With PBEsol, we obtain for Hf2PdAg (P4/mmm) (with the lattice vectors of Lu2PdAg) (remark: without LO-TO splitting) an ω_max(Γ) of 113 1/cm. With PBEsol, we obtain for YTlPbI6 (P312) (remark: without LO-TO splitting) an ω_max(Γ) of 158 1/cm. Calculations on Al4NAs3 (Amm2) (+1% equibiaxial strain in (010)) with r2SCAN (remark: without LO-TO splitting) yield an ω_max(Γ) of 555 1/cm. With HSE06, we obtain for Ni2In (Fd-3m) (with the lattice vectors of Cu2In) (remark: doubtful: the run may have ended in a false, metastable or unconverged electronic or spin state; without LO-TO splitting) an ω_max(Γ) of 284 1/cm. With HSE06, we obtain for Cr7Ge (Pm-3) (remark: without LO-TO splitting) an ω_max(Γ) of 337 1/cm. With AM05, we obtain for B2 RhMn (with the lattice vectors of RhGa) (remark: without LO-TO splitting) an ω_max(Γ) of 228 1/cm. Calculations on Pb2SnS2Te (P-3m1) with PET-OMAD-S (machine-learned potential) (remark: without LO-TO splitting) yield an ω_max(Γ) of 196 1/cm. Calculations on RbNiSbF6 (P3) with HSE06 (remark: without LO-TO splitting) yield an ω_max(Γ) of 476 1/cm. With PBEsol, we obtain for TlNbO3 (R3m) (remark: without LO-TO splitting) an ω_max(Γ) of 569 1/cm. With PBEsol, we obtain for PdSe2 (P21/c) (remark: doubtful: the cell's symmetry or starting geometry may have kept it from a lower structure; without LO-TO splitting) an ω_max(Γ) of 240 1/cm. In experiments on PdSe2 (orthorhombic puckered pentagonal layered, Pbca), the highest zone-centre phonon is 271.5 cm⁻¹ (300 K, Raman). With PET-OMAD-S (machine-learned potential), we obtain for zincblende SiGe (at a pressure of 6 GPa) (remark: without LO-TO splitting) an ω_max(Γ) of 432 1/cm. Experimentally, Si0.5Ge0.5 (diamond-type random alloy, Fd-3m) has a highest zone-centre phonon of 490 cm⁻¹ (film, 300 K, Raman scattering). Calculations on W2N (P63/mmc) with WC (remark: without LO-TO splitting) yield an ω_max(Γ) of 575 1/cm. With MACE-MPA-0 (machine-learned potential), we obtain for NbMoVCrC2 (P4mm) (remark: without LO-TO splitting) an ω_max(Γ) of 666 1/cm. With PBEsol, we obtain for Hf2ZrIr6Pt3 (C2/m) (remark: without LO-TO splitting) an ω_max(Γ) of 218 1/cm. With HSE06, we obtain for TaN (P-62m) (at a pressure of 4 GPa) (remark: without LO-TO splitting) an ω_max(Γ) of 728 1/cm. Calculations on CsKO (R3m) with MACE-MPA-0 (machine-learned potential) (remark: doubtful: it relaxed to a cell whose proportions differ from the given one's by over 8%; without LO-TO splitting) yield an ω_max(Γ) of 255 1/cm. With PET-OMat-S (machine-learned potential), we obtain for SnGeC (P3m1) (remark: without LO-TO splitting) an ω_max(Γ) of 666 1/cm. With r2SCAN, we obtain for Zn2SnSiN4 (I-4) (+1% equibiaxial strain in (001)) (remark: without LO-TO splitting) an ω_max(Γ) of 791 1/cm. Calculations on Sc2MoAl2Ga (C2/m) ([010]–[100] shear strain: +1.8%) with HSE06 (remark: without LO-TO splitting) yield an ω_max(Γ) of 428 1/cm. With PBEsol, we obtain for AgCd2GaTe4 (I-42m) (-0.5% equibiaxial strain in (001)) (remark: without LO-TO splitting) an ω_max(Γ) of 195 1/cm. Calculations on eta-AuSn4 (Ccce) (-0.8% equibiaxial strain in (010)) with SevenNet-l3i5 (machine-learned potential) (remark: without LO-TO splitting) yield an ω_max(Γ) of 117 1/cm. Calculations on Ca4Ta2O9 (P63/m) with r2SCAN (remark: without LO-TO splitting) yield an ω_max(Γ) of 822 1/cm. Calculations on Al5As2Sb3 (R-3m) with PBEsol (remark: without LO-TO splitting) yield an ω_max(Γ) of 285 1/cm. With PBEsol, we obtain for CdBiSbTe (R3m) (with the lattice vectors of CdInSbTe) (remark: without LO-TO splitting) an ω_max(Γ) of 180 1/cm.